Experiment gives ZnO (P63mc) at ambient pressure a C33 of 211 GPa. Experiment gives ZnO (hexagonal, P63mc) at ambient pressure a C44 of 42.47 GPa (single crystal, 298 K). Experiment gives ZnO (wurtzite, P63mc) at ambient pressure a Debye temperature of 416 K (extrapolated to 0 K). Experiment gives ZnO (zincite, P63mc) at ambient pressure a Poisson's ratio of 0.357, a longitudinal speed of sound of 6.4 km/s and a transverse speed of sound of 2.803 km/s (polycrystal, 298 K, 99% dense, ultrasonic interferometry). We ran DFT (PBEsol) on zinc monoxide (at 4 GPa) and found that its elastic constant C33 is 229.2 GPa, its elastic constant C44 is 32.33 GPa, its Poisson's ratio (Hill average) is 0.398, its longitudinal speed of sound in a polycrystal is 6.015 km/s, its transverse speed of sound in a polycrystal is 2.475 km/s and its elastic Debye temperature is 369.6 K.

We ran DFT (PBEsol) on NaNCO (#160) (+2.4% biaxial strain in the (0001) plane) and found that its elastic constant C33 is 78.22 GPa, its elastic constant C44 is 1.98 GPa, its energy relative to the unstrained cell is 1.511 meV/atom, its mean in-plane stress, positive in tension is 0.850 GPa and its Poisson's ratio (Hill average) is 0.377.

As measured, ZrB2 (P6/mmm) has a C33 of 436 GPa (single crystal, 300 K, rectangular parallelepiped resonance), a C44 of 248 GPa (hexagonal), a Poisson's ratio of 0.11 (polycrystal) and a Debye temperature of 585 K. We ran DFT (PBEsol) on AlB2-type zirconium boride and found that its elastic constant C33 is 450.2 GPa, its elastic constant C44 is 262.9 GPa, its Poisson's ratio (Hill average) is 0.136, its longitudinal speed of sound in a polycrystal is 9.601 km/s, its transverse speed of sound in a polycrystal is 6.234 km/s and its elastic Debye temperature is 942.4 K.

When Ti2RhCu (P4mm) is calculated with DFT (PBEsol), the elastic constant C33 is 223.1 GPa, the elastic constant C44 is 94.53 GPa, the Drude plasma energy (mean over directions) is 3.609 eV, the Drude plasma energy (in the basal plane) is 3.683 eV, the Drude plasma energy (along c) is 3.457 eV and the resistivity times mean free path, ρλ (mean over directions) is 11.73 10⁻¹⁶ Ω m².

We ran DFT (PBEsol) on AlBN$_{2}$ (#160) (+3% biaxial strain in the (0001) plane) and found that its elastic constant C33 is 613.8 GPa, its elastic constant C44 is 122.0 GPa, its energy relative to the unstrained cell is 25.27 meV/atom, its mean in-plane stress, positive in tension is 15.74 GPa, its Poisson's ratio (Hill average) is 0.276 and its longitudinal speed of sound in a polycrystal is 10.59 km/s.

When Cs$_{2}$HgO$_{2}$ (#139) is calculated with DFT (PBEsol), the elastic constant C33 is 58.95 GPa, the elastic constant C44 is 7.99 GPa, the Poisson's ratio (Hill average) is 0.327, the longitudinal speed of sound in a polycrystal is 2.513 km/s, the transverse speed of sound in a polycrystal is 1.274 km/s and the elastic Debye temperature is 140.4 K.

When AuPd$_{2}$AgSn$_{2}$ (#164) is calculated with DFT (PBEsol), the elastic constant C33 is 204.2 GPa, the elastic constant C44 is 15.94 GPa, the Drude plasma energy (mean over directions) is 5.984 eV, the Drude plasma energy (in the basal plane) is 6.567 eV, the Drude plasma energy (along c) is 4.598 eV and the resistivity times mean free path, ρλ (mean over directions) is 14.20 10⁻¹⁶ Ω m².

We ran DFT (PBEsol) on ordered W$_{0.5}$Mo$_{0.5}$Si$_{2}$ (#123) and found that its elastic constant C33 is 543.6 GPa, its elastic constant C44 is 207.7 GPa, its Poisson's ratio (Hill average) is 0.168, its longitudinal speed of sound in a polycrystal is 7.714 km/s, its transverse speed of sound in a polycrystal is 4.875 km/s and its elastic Debye temperature is 673.5 K.

We ran DFT (PBEsol) on HfZrTiN$_{3}$ (#107) and found that its elastic constant C33 is 552.6 GPa, its elastic constant C44 is 129.2 GPa, its Poisson's ratio (Hill average) is 0.245, its longitudinal speed of sound in a polycrystal is 7.395 km/s, its transverse speed of sound in a polycrystal is 4.299 km/s and its elastic Debye temperature is 639.2 K.

We ran DFT (PBEsol) on ordered AlP$_{0.5}$Sb$_{0.5}$ (#115) and found that its elastic constant C33 is 100.1 GPa, its elastic constant C44 is 45.11 GPa, its Poisson's ratio (Hill average) is 0.273, its Vickers hardness (empirical estimate) is 5.434 GPa, its longitudinal speed of sound in a polycrystal is 5.734 km/s and its transverse speed of sound in a polycrystal is 3.202 km/s.

When Rb$_{2}$PdC$_{2}$ (#164) is calculated with DFT (PBEsol), the elastic constant C33 is 252.0 GPa, the elastic constant C44 is 4.99 GPa and the Poisson's ratio (Hill average) is 0.314.

We ran DFT (PBEsol) on cooperite (platinous sulfide) (at 3 GPa) and found that its elastic constant C33 is 351.8 GPa, its elastic constant C44 is 26.05 GPa, its Poisson's ratio (Hill average) is 0.408, its longitudinal speed of sound in a polycrystal is 4.417 km/s, its transverse speed of sound in a polycrystal is 1.738 km/s and its elastic Debye temperature is 224.2 K.

We ran DFT (PBEsol) on ordered Mg$_{0.5}$Zn$_{0.5}$Se (#166) (-1.2% uniaxial strain along [0001]) and found that its elastic constant C33 is 134.5 GPa, its elastic constant C44 is 34.57 GPa, its energy relative to the unstrained cell is 1.039 meV/atom, its uniaxial stress, positive in tension is -1.363 GPa, its Poisson's ratio (Hill average) is 0.299 and its longitudinal speed of sound in a polycrystal is 4.755 km/s.

When In$_{3}$P$_{2}$As (#119) is calculated with DFT (PBEsol), the elastic constant C33 is 88.73 GPa, the elastic constant C44 is 40.34 GPa, the Poisson's ratio (Hill average) is 0.292, the Vickers hardness (empirical estimate) is 4.579 GPa, the longitudinal speed of sound in a polycrystal is 4.512 km/s and the transverse speed of sound in a polycrystal is 2.448 km/s.

When barium carbonate (#160) (+4.5% uniaxial strain along [0001]) is calculated with DFT (PBEsol), the elastic constant C33 is 43.66 GPa, the elastic constant C44 is 19.15 GPa, the energy relative to the unstrained cell is 2.012 meV/atom, the uniaxial stress, positive in tension is 1.167 GPa, the Poisson's ratio (Hill average) is 0.290 and the longitudinal speed of sound in a polycrystal is 4.302 km/s.

When Ta3Ru2W (P4/mmm) is calculated with r2SCAN meta-GGA, the elastic constant C33 is 433.5 GPa, the elastic constant C44 is 97.78 GPa, the Drude plasma energy (mean over directions) is 3.878 eV, the Drude plasma energy (in the basal plane) is 4.296 eV, the Drude plasma energy (along c) is 2.865 eV and the resistivity times mean free path, ρλ (mean over directions) is 14.03 10⁻¹⁶ Ω m².

When AlBP2 (P3m1) is calculated with DFT (PBEsol), the elastic constant C33 is 303.3 GPa, the elastic constant C44 is 54.93 GPa, the Poisson's ratio (Hill average) is 0.228, the Vickers hardness (empirical estimate) is 10.88 GPa, the longitudinal speed of sound in a polycrystal is 8.821 km/s and the transverse speed of sound in a polycrystal is 5.237 km/s.

We ran r2SCAN meta-GGA on Zr3CN2 (I4/mmm) and found that its elastic constant C33 is 508.1 GPa, its elastic constant C44 is 159.9 GPa, its Drude plasma energy (mean over directions) is 6.503 eV, its Drude plasma energy (in the basal plane) is 7.170 eV, its Drude plasma energy (along c) is 4.905 eV and its resistivity times mean free path, ρλ (mean over directions) is 10.51 10⁻¹⁶ Ω m².

We ran DFT (PBE) on B$_{3}$N$_{2}$P (#119) and found that its elastic constant C33 is 557.8 GPa, its elastic constant C44 is 285.5 GPa, its Poisson's ratio (Hill average) is 0.141, its Vickers hardness (empirical estimate) is 37.60 GPa, its longitudinal speed of sound in a polycrystal is 13.48 km/s and its transverse speed of sound in a polycrystal is 8.719 km/s.

When MoAl5 (P6322) is calculated with DFT (PBEsol), the elastic constant C33 is 284.5 GPa, the elastic constant C44 is 108.2 GPa, the Poisson's ratio (Hill average) is 0.188, the longitudinal speed of sound in a polycrystal is 7.863 km/s, the transverse speed of sound in a polycrystal is 4.873 km/s and the elastic Debye temperature is 646.3 K.

In experiments on unstrained SiC (phase not stated), the longitudinal speed of sound is 11.94 km/s (typical polycrystalline ceramic, density 3.16 g/cm3). In experiments on unstrained SiC (α, P63mc), the Poisson's ratio is 0.19 (ceramic). We ran DFT (PBEsol) on 2H-carborundum (+1.5% biaxial strain in the (0001) plane) and found that its elastic constant C33 is 517.4 GPa, its elastic constant C44 is 149.9 GPa, its energy relative to the unstrained cell is 8.269 meV/atom, its mean in-plane stress, positive in tension is 8.491 GPa, its Poisson's ratio (Hill average) is 0.153 and its longitudinal speed of sound in a polycrystal is 11.84 km/s.

When delafossite copper indium oxide (#166) (at 1.5 GPa) is calculated with DFT (PBEsol), the elastic constant C33 is 356.4 GPa, the elastic constant C44 is 16.58 GPa, the Poisson's ratio (Hill average) is 0.382, the longitudinal speed of sound in a polycrystal is 5.418 km/s, the transverse speed of sound in a polycrystal is 2.371 km/s and the elastic Debye temperature is 335.7 K.

When HfTaNb$_{2}$N$_{4}$ (#187) is calculated with r2SCAN meta-GGA, the elastic constant C33 is 655.2 GPa, the elastic constant C44 is 176.7 GPa, the Poisson's ratio (Hill average) is 0.242, the longitudinal speed of sound in a polycrystal is 7.161 km/s, the transverse speed of sound in a polycrystal is 4.176 km/s and the elastic Debye temperature is 623.0 K.

Measurements on AgSbTe2 (alloy, Fm-3m) find a longitudinal speed of sound of 2.758 km/s (97% dense, ultrasonic pulse-echo) and a transverse speed of sound of 1.629 km/s (97% dense, ultrasonic pulse-echo). We ran DFT (PBEsol) on L11 silver antimony ditelluride and found that its elastic constant C33 is 75.87 GPa, its elastic constant C44 is 30.47 GPa, its Poisson's ratio (Hill average) is 0.341, its longitudinal speed of sound in a polycrystal is 3.469 km/s, its transverse speed of sound in a polycrystal is 1.703 km/s and its elastic Debye temperature is 189.8 K.